{"formula": "Rb2GeS3", "sg": "C2/m, monoclinic", "xc": "HSE", "computed energy band gap [eV]": 3.4}
{"formula": "BaZnH", "sg": "P4/nmm", "xc": "r2SCAN+rVV10", "ρ_calc [g/cm³]": 4.46, "decomposition energy (negative if stable) [meV/atom]": 214, "atomisation energy per atom [eV atom⁻¹]": 2.31, "DOS at the Fermi level [per eV per atom]": 0.36}
{"formula": "Rb3Pd2H5", "sg": "Immm", "xc": "r2SCAN+rVV10", "width of the transparency window above the lowest plasmon [eV]": 0.00, "bandwidth of hyperbolic dispersion [eV]": 0.36, "metric chroma (C*)": 6, "CIELAB lightness": 59, "color coordinate a*": -1, "colour coordinate b*": 6}
{"formula": "Ti3Ni4Sb4", "sg": "I-42m", "xc": "r²SCAN", "computed energy band gap [eV]": 0.7}
{"formula": "Tl3AlF6", "sg": "Fm-3m", "xc": "HSE", "atomic volume [Å³/atom]": 18}
{"formula": "TlNaRb2F6", "sg": "Fm-3m, cubic", "xc": "r²SCAN", "ρ_calc [g/cm³]": 5.01, "decomposition energy (negative if stable) [meV/atom]": -26, "atomisation energy per atom [eV atom⁻¹]": 3.67}
{"formula": "MgNa2F4", "sg": "I4/mmm, tetragonal", "case": "temperature: 300", "xc": "self-consistent phonons (a learned potential corrected by r2SCAN, on DFT's structure as the potential relaxed it when warm)", "degree of anharmonicity σ at 300 K from SCPH with a machine-learned potential corrected to r2SCAN, neglecting zero-point vibrations": 0.67}
{"formula": "Au2O3", "sg": "Fdd2, orthorhombic", "xc": "HSE", "computed energy band gap [eV]": 2.5}
{"formula": "PdLi4H4", "sg": "I4/mmm, tetragonal", "xc": "r²SCAN", "atomic volume [Å³/atom]": 9}
{"formula": "Rh2CaP2", "sg": "I4/mmm, tetragonal", "xc": "r2SCAN, from the optical spectrum", "free-carrier plasma energy [eV]": 3.07}
{"formula": "In3SbTe3", "sg": "R3m, rhombohedral", "case": "temperature: 300, bands: hse06, carriers: holes, doping: 19", "xc": "AMSET without the carriers' screening of phonons (r2SCAN's bands fitted to HSE06's, with spin-orbit coupling)", "POP share of the total hole scattering rate at 300 K (pure crystal) [%]": 85, "polar optical phonon scattering rate of holes in the pure crystal at 300 K [per ps]": 36.7, "AMSET thermopower at 300 K for 10¹⁹ cm⁻³ hole doping [uV/K]": 199}
{"formula": "Bi4PbHg3Li2", "sg": "Pmmm, orthorhombic", "xc": "r2SCAN+rVV10", "formation energy per atom [eV atom⁻¹]": -0.1}
{"formula": "monoclinic InLi3Cl6", "sg": "C2/m, monoclinic", "xc": "r2SCAN+rVV10", "atomic volume [Å³/atom]": 21}
{"formula": "alpha-GaLiO2", "xc": "r²SCAN", "formation energy per atom [eV atom⁻¹]": -2.2}
{"formula": "Ca3N", "sg": "P-3m1, trigonal", "xc": "r²SCAN", "atomic volume [Å³/atom]": 28}
{"formula": "RuCu2AlSi", "sg": "P4/nmm", "xc": "r²SCAN", "formation energy per atom [eV atom⁻¹]": -0.4}
{"formula": "PtGeSe", "sg": "Pca2_1, orthorhombic", "xc": "r²SCAN", "atomic volume [Å³/atom]": 19, "experiment": "volume 18.24 Å³/atom (diffraction)"}
{"formula": "Li4PdPt", "sg": "P6/mmm", "xc": "r2SCAN, for the best-conducting or the mean polarisation", "lowest plasmon energy for the most conductive or the average polarisation [eV]": 7.41}
{"formula": "ZrLi2KP2", "sg": "P-3m1, trigonal", "xc": "r2SCAN+rVV10", "formation energy per atom [eV atom⁻¹]": -0.8}
{"formula": "MgTiO5PF", "sg": "P2_12_12_1, orthorhombic", "xc": "r²SCAN", "atomic volume [Å³/atom]": 11}
{"formula": "CdZr2Te", "sg": "Fm-3m, cubic", "xc": "r2SCAN+rVV10", "solar absorption efficiency of a flat surface [%]": 28, "localized surface plasmon resonance quality factor −ε1/ε2 at 633 nm": 1.13, "reflectivity at 633 nm [%]": 75, "luminous transmittance in daylight (10 nm film) [%]": 30, "reflectance contrast between polarisations at 633 nm [points]": 0}
{"formula": "HfTe3", "sg": "P2_1/m, monoclinic", "case": "species: O2", "xc": "rev-vdW-DF2", "−ΔE_rxn for O2 uptake [eV per molecule]": 8.60, "gravimetric O2 uptake in the first step [%]": 2.3}
{"formula": "In4Tl4IrAc2", "sg": "I4/mmm, tetragonal", "xc": "r²SCAN", "atomic volume [Å³/atom]": 28}
{"formula": "CdSbSe2I", "sg": "R3m, rhombohedral", "xc": "r²SCAN", "ρ_calc [g/cm³]": 5.74, "decomposition energy (negative if stable) [meV/atom]": 45, "atomisation energy per atom [eV atom⁻¹]": 2.46}
{"formula": "P2O3", "sg": "Fdd2, orthorhombic", "xc": "HSE06, of the electrons alone, at long wavelengths", "birefringence magnitude": 0.168, "n": 1.590}
{"formula": "Mg5SrSbAs3", "sg": "P3m1, trigonal", "xc": "r2SCAN+rVV10", "highest hole effective mass in any crystal direction [m0]": 11.2, "vertical energy spacing from the valence band edge to the next band below [eV]": 0.00, "minimum interband spacing to the next-higher band over near-edge electron states [eV]": 0.26, "smallest energy separation to the next band among states near the valence band maximum [eV]": 0.00, "limited electron DOS mass [m0]": 1.41}
{"formula": "AlScGe", "sg": "I4/mmm, tetragonal", "xc": "GGA-PBEsol", "electron-phonon resistivity at 300 K [micro-ohm cm]": 25}
{"formula": "Co2ScGe2", "sg": "I4/mmm, tetragonal", "xc": "GGA-PBEsol", "net magnetization [μB/atom]": 0.0}
{"formula": "KMgPO4", "sg": "Pna21", "xc": "HSE", "computed energy band gap [eV]": 6.5}
{"formula": "Zn4Ge3Mo3O16", "sg": "Pmc2_1, orthorhombic", "xc": "r2SCAN with independent particles and HSE06's gap", "independent-particle electronic dielectric constant": 5.17, "Abbe's number": 13.8, "difference in optical absorption threshold between polarizations [eV]": 0.05, "theoretical maximum solar cell efficiency for a film 500 nm thick [%]": 3.3, "α(589 nm) [per μm]": 0.00}
{"formula": "paraelectric SbSI", "sg": "Pnma, orthorhombic", "xc": "r2SCAN+rVV10", "electron density-of-states effective mass [m0]": 1.29, "m*e along the lightest axis [m0]": 0.22, "effective electron mass mn* in the direction of largest mass [m0]": 2.29, "energy of the next band above the CBM at the same k-point, relative to the CBM [eV]": 0.05, "hole density-of-states effective mass [m0]": 4.87, "hole effective mass in the lightest direction [m0]": 0.62}
{"formula": "Cd2Cs", "sg": "Pmmn, orthorhombic", "xc": "LDA", "computed energy band gap [eV]": 0.0}